Simulation summary

According to r²SCAN+rVV10, Pt2IrO6 [C2/m] has an avg. on-site spring constant k of Pt of 682 N/m, an avg. on-site spring constant k of Ir of 621 N/m and an avg. on-site spring constant k of O of 268 N/m.
At the r2SCAN level, Tl3PO4 [P6_3] shows a Kurtz–Perry effective second-harmonic generation coefficient dKP of 4.85 pm/V, a largest second-harmonic generation d coefficient for all-parallel polarisations of 11.6 pm/V and a Miller's delta of 0.140 pm/V.
According to r2SCAN, Zn2GeF6 [P-31m] (remark: has imaginary modes; without LO-TO splitting) has a highest optical phonon frequency at Γ of 443 cm⁻¹.
According to r2SCAN, Ce2(CN2)NCl [Cmmm] has a volume of 17.5 Å3/atom. In the lab, Ce2(CN2)NCl (Cmmm) shows a volume of 17.88 Å³/atom (293 K, diffraction).
According to r²SCAN+rVV10 and r²SCAN, Mg4Se3S [Pmn2_1] has a most intense Raman peak of 312 cm⁻¹, a strongest Raman peak area as % of total spectral area of 22, a Raman efficiency dS/dΩ of the most intense line of 15 ×10⁻⁹ per cm per sr, a total Raman scattering efficiency of 70 ×10⁻⁹ per cm per sr and an average electronic dielectric constant of 4.13.
According to r²SCAN + SOC, holes in the valence band of Ag2TeF6 [P4_2/mnm] has a S (600 K, doping 1e+18 cm⁻³) of 743 μV/K, a S (600 K, doping 1e+19 cm⁻³) of 545 μV/K, a S (600 K, doping 1e+20 cm⁻³) of 346 μV/K and a S (600 K, doping 1e+21 cm⁻³) of 146 μV/K.
According to r²SCAN+rVV10, K2LaBiTe4 [P2/m] (remark: without LO-TO splitting) has a highest optical phonon frequency at Γ of 146 cm⁻¹.
At the r2SCAN level, ZnH4C4O4 [C2] (remark: signs depend on the cell's orientation) shows a 41 component of the linear electro-optic tensor r of -2.05 pm/V, a 43 component of the linear electro-optic tensor r of 1.29 pm/V, a 22 component of the linear electro-optic tensor r of 1.24 pm/V, a 32 component of the linear electro-optic tensor r of 0.90 pm/V, a 63 component of the linear electro-optic tensor r of -0.64 pm/V and a 12 component of the linear electro-optic tensor r of -0.42 pm/V.